Simulation summary

Crystal & Space group & Case & measured & Method & Cell volume per atom [Å³/atom] \\
\hline
O2Sr & Immm & - & O2Sr (I4/mmm): volume 13.76 Å³/atom (diffraction) & PBEsol & 15 \\
NiAlGe & F-43m & +2.4% uniaxial strain along [110] & - & MS-PBEl & 15 \\
CsKPt3Se4 & Fmm2 & - & - & BEEF-vdW & 30 \\
MnNi2Pd & P4/mmm & - & - & r2SCAN-L & 13 \\